Calculated properties

DFT-PBEsol gives magnesite (magnesium carbonate) (space group #167) a frequency of the lowest Γ-point optical mode (negative values denote imaginary frequencies) of 209.8 cm⁻¹, a direction-averaged optical dielectric constant of 2.817, a n∞ (orientational average) of 1.679 and a refractive index difference ne − no of -0.193. Experimentally, it has a refractive index of 1.634 (calcite type, geometric mean of ordinary (twice) and extraordinary indices) and a size of the birefringence of 0.202 (magnesite, single crystal, at 589 nm).

PW91 predicts that NiCoAl (space group F-43m) has a density of states within about 0.2 eV of the Fermi energy of 1.562 states/eV per atom, a Fermi-surface average of vF of 1.672 10⁵ m/s, an electron spin polarization in an energy window around EF of -65.56 % and a highest spin moment of any atom of 0.736 μB.

DFT-PBE gives ordered Ga0.875In0.125N (space group #65) a V/N of 10.2 Å³/atom.

PET-MAD-S 1.6+D3(BJ) (machine-learned potential) gives D019 Ti3Ga (space group #194) (+1.5% uniaxial strain along [11-20]) a frequency of the lowest Γ-point optical mode (negative values denote imaginary frequencies) of 133.7 cm⁻¹.

PET-OMat-S (machine-learned potential) predicts that ordered In0.5Sc0.5N (space group #156) (on the lattice of InAlN2) has a single-crystal elastic constant C44 of 20.30 GPa.

DFT (LDA) gives IrCo4Ni2 (space group #8) (+3.6% shear strain between [100] and [010]) a nearest-neighbor distance averaged over all atoms of 2.406 Å, a minimum distance from Ir to its nearest neighbors of 2.464 Å and a distance from Ir to its farthest first-shell neighbor of 2.539 Å.

HSE06@PBE gives InAl2N3 (space group #119) a theoretical Eg of 2.91 eV.

TPSS predicts that a sheet of HfSnSe2S2 (-1.6% uniaxial strain in its plane, at right angles to a shortest lattice vector) (remark: doubtful) has a work function Φ of 6.08 eV.

DFT-PBE gives delafossite copper indium oxide (+1.5% biaxial strain in the (11-20) plane) a V/N of 14.6 Å³/atom. Experimentally, unstrained CuInO2 (R-3m) has a volume of 13.60 Å³/atom (diffraction).

DFT-r2SCAN predicts that wurtzite silicon carbide has a frequency of the lowest Γ-point optical mode (negative values denote imaginary frequencies) of 271.3 cm⁻¹.

DFT-PBEsol predicts that FeCoPtNi (space group #47) (-1% uniaxial strain along [010]) has a lattice parameter a of 3.600 Å, a b of 3.570 Å, a c-axis lattice parameter of 3.697 Å, a density ρ of 12.88 g cm⁻³, a nearest-neighbor distance averaged over all atoms of 2.535 Å and a minimum distance from Co to its nearest neighbors of 2.535 Å.

DFT-PBEsol gives TiWTe8 (space group #89) (+2.4% biaxial strain in the (001) plane, other dimensions held) an average in-plane stress (σxx + σyy)/2 (tensile > 0) of 2.179 GPa.

DFT-PBE gives Fe2GeSi (space group P21) (at 1.5 GPa) a lattice parameter a of 4.554 Å, a b of 4.553 Å, a c-axis lattice parameter of 4.562 Å, a density ρ of 7.458 g cm⁻³, a nearest-neighbor distance averaged over all atoms of 2.321 Å and a minimum distance from Fe to its nearest neighbors of 2.296 Å.

WC predicts that YScInN3 (space group Imm2) (on the lattice of YScGaN3) has a conduction-band effective mass of 0.35 m_0.

r2SCAN+D3(BJ) predicts that 3R-tantalum(IV) sulfide (at 0.5 GPa) has a density of states within about 0.2 eV of the Fermi energy of 0.741 states/eV per atom and a Fermi-surface average of vF of 2.720 10⁵ m/s.

rev-vdW-DF2 gives SbB2N3 (space group #156) a density of states within about 0.4 eV of the Fermi energy of 0.103 states/eV per atom.

GFN1-xTB (tight binding) gives ordered Zr0.25Ti0.75O2 (space group #3) (-0.8% uniaxial strain along [001]) (remark: doubtful) a conduction-band effective mass of 4.70 m_0.

MACE-MPA-0 (machine-learned potential) predicts that RhPb2 (space group #140) has a V/N of 22.9 Å³/atom. Experimentally, RhPb2 (I4/mcm) has a volume of 21.64 Å³/atom (diffraction).

rev-vdW-DF2 gives WTiSe2Te2 (space group #187) (+1.5% biaxial strain in the (0001) plane, other dimensions held) (remark: doubtful: the average over energy may be far from the value at the Fermi level itself, and can even change the other way) a density of states within about 0.2 eV of the Fermi energy of 0.525 states/eV per atom.

DFT-PBEsol predicts that rock-salt scandium antimonide (space group #225) has a Fermi-level density of states of 0.176 states/eV per atom and a Fermi-surface average of vF of 6.875 10⁵ m/s.

DFT-PBE gives ordered PtSb0.5As0.5 (space group #187) (+2% biaxial strain in the (0001) plane, other dimensions held) a Fermi-surface average of vF of 7.114 10⁵ m/s.

DFT-PBEsol gives hexagonal yttrium disilicide a theoretical Eg of 0.00 eV. When YSi2 (phase not stated) is measured, the band gap is 0 eV (metallic, no gap).

r2SCAN0 predicts that manganese phosphorus triselenide (space group #12) (on the lattice of MnPS3) (remark: doubtful: the step to a band edge, which was taken from another method's bands, may not hold here) has a theoretical lowest direct band-gap energy E_dir of 2.717 eV. In experiments on unstrained MnPSe3 (R-3), the optical gap is 2.5 eV.

PET-OMat-S (machine-learned potential) predicts that RuIrSi4 (space group #166) (remark: doubtful: it relaxed to a cell whose proportions differ from the given one's by over 8%) has a heat of formation of -0.40 eV atom⁻¹.

PET-OMAD-S (machine-learned potential) gives ordered GaP0.75As0.25 (space group #121) a V/N of 20.7 Å³/atom.

MACE-MPA-0+D3(BJ) (machine-learned potential) predicts that calcium sulphate (space group #216) (-0.5% uniaxial strain along [001]) has a V/N of 25.4 Å³/atom. As measured, unstrained CaSO4 (Cmcm) has a volume of 12.73 Å³/atom (diffraction).

rev-vdW-DF2 gives NbW2MoSe8 (space group P3m1) (at 4 GPa) a V/N of 19.5 Å³/atom.

PBE+D3 predicts that ordered LiCa2Zn0.5Cd0.5 (space group #166) has a density of states within about 0.2 eV of the Fermi energy of 0.971 states/eV per atom.

r2SCAN+D3(BJ) gives CuIn (space group #166) (remark: doubtful: it includes the strain energy of another functional's geometry) a heat of formation of 0.20 eV atom⁻¹.

PET-MAD-S 1.6 (machine-learned potential) gives Ti4AlC2Bi (space group #187) a VRH shear modulus G of 76.52 GPa, a modulus of elasticity (Hill average) of 190.8 GPa, a single-crystal elastic constant C11 of 265.1 GPa, a single-crystal elastic constant C12 of 85.90 GPa, a single-crystal elastic constant C13 of 52.75 GPa and a single-crystal elastic constant C33 of 226.0 GPa.

PET-MAD-S 1.6 (machine-learned potential) gives CsCuTiN2 (space group P-4m2) a V/N of 17.8 Å³/atom.

DFT-PBEsol gives ZrMoCSi (space group R3m) a density of states within about 0.2 eV of the Fermi energy of 0.447 states/eV per atom and a Fermi-surface average of vF of 3.268 10⁵ m/s.